First-principles data

Formula & Symmetry & Case & Functional & Néel point from a spin-model fit to magnetic orders [K] & experimental value \\
\hline
LiRuWO$_{6}$ & P-42$_{1}$m, No. 113 & transition: Néel & r2SCAN+U fit to orders, Monte Carlo & 87 & - \\
Gd2LuAlS6 & P21/c & transition: Néel & r2SCAN fit to orders, Monte Carlo & 2 & - \\
CsFe2F7 & Pmc21 & transition: Néel & r2SCAN+U fit to orders, Monte Carlo & 270 & - \\
Co2PtS3 & P-4m2 & - & r2SCAN+rVV10 fit to orders, Monte Carlo & 290 & - \\
CoIBr & I2$_{1}$2$_{1}$2$_{1}$, No. 24 & transition: Néel & r2SCAN+U+rVV10 fit to orders, Monte Carlo & 72 & - \\
tetragonal CuFe2Se4Tl & No. 91 & transition: Néel & r2SCAN+rVV10 fit to orders, Monte Carlo & 618 & - \\
RbMn$_{2}$CuAs$_{2}$ & I4/mmm, No. 139 & transition: Néel & r2SCAN+rVV10 fit to orders, Monte Carlo & 693 & - \\
Fe$_{2}$TiO$_{5}$ & Cc, No. 9 & transition: Néel & r2SCAN+U fit to orders, Monte Carlo & 379 & - \\
BaFe$_{2}$O$_{4}$ & P-62m, No. 189 & transition: Néel & r2SCAN+U fit to orders, Monte Carlo & 538 & BaFe2O4 (orthorhombic, Cmc21): Néel temperature 880 K \\
LiCrS & F-43m & transition: Néel & r2SCAN fit to orders, Monte Carlo & 225 & - \\
NaFe$_{2}$VS$_{4}$ & Cm, No. 8 & transition: Néel & r2SCAN+rVV10 fit to orders, Monte Carlo & 108 & - \\
AgFe$_{2}$OF$_{5}$ & Pmma, No. 51 & - & r2SCAN+U fit to orders, Monte Carlo & 404 & - \\
NiMnO2 & R-3m & - & r2SCAN+U fit to orders, Monte Carlo & 278 & - \\
RbFe$_{2}$F$_{7}$ & Pmc2$_{1}$, No. 26 & transition: Néel & r2SCAN+U fit to orders, Monte Carlo & 262 & - \\
tetragonal Cl6CoMnTl2 & No. 123 & - & r2SCAN+U+rVV10 fit to orders, Monte Carlo & 175 & - \\
TlCuFe2S4 & Fmm2 & transition: Néel & r2SCAN+rVV10 fit to orders, Monte Carlo & 800 & - \\
VTcCl$_{6}$ & P-1, No. 2 & transition: Néel & r2SCAN+U+rVV10 fit to orders, Monte Carlo & 97 & - \\
β-Ni(OH)$_{2}$ & - & transition: Néel & r2SCAN+rVV10 fit to orders, Monte Carlo & 22 & Néel temperature 24.8 K (by magnetometry) \\
rhombohedral Mg2MnO6W & No. 146 & transition: Néel & r2SCAN+U fit to orders, Monte Carlo & 5 & - \\
alpha-Fe$_{2}$O$_{3}$ & R-3c, No. 167 & transition: Néel & r2SCAN fit to orders, Monte Carlo & 1162 & Néel temperature 950 K (α, to weak ferromagnet) \\
Rb$_{3}$Mn$_{2}$Cl$_{7}$ & I4/mmm, No. 139 & - & r2SCAN+U fit to orders, Monte Carlo & 58 & Néel temperature 64.5 K (Sr3Ti2O7 type, three-dimensional ordering, approximate) \\
MgV$_{2}$Te$_{2}$Se & Ama2, No. 40 & transition: Néel & r2SCAN+rVV10 fit to orders, Monte Carlo & 330 & - \\
RbFeO2 & I-42d & - & r2SCAN+U fit to orders, Monte Carlo & 806 & - \\
KMnAs & P4/nmm, No. 129 & transition: Néel & r2SCAN+rVV10 fit to orders, Monte Carlo & 521 & - \\